Computed values

Calculations on intermetallic YFe3GaBi (P-6m2) (+1.5% [1-100] uniaxial strain) with GGA-PBEsol yield a length of lattice vector a of 5.448 angstrom, a c of 4.056 angstrom, a density of 8.610 g/cm^3, a mean nearest-neighbour (NN) spacing of 2.592 angstrom, a distance from yttrium to the closest atom in its first coordination shell of 3.110 angstrom and a longest Y bond length in the first coordination shell of 3.432 angstrom.
With PET-OMat-S (machine-learned potential), we obtain for tantalum(V) oxide (Ta2O5) (Pbam) a volume per atom of 18.1 Å³/atom. When Ta2O5 (Pmmm) is measured, the volume is 12.73 Å³/atom (diffraction).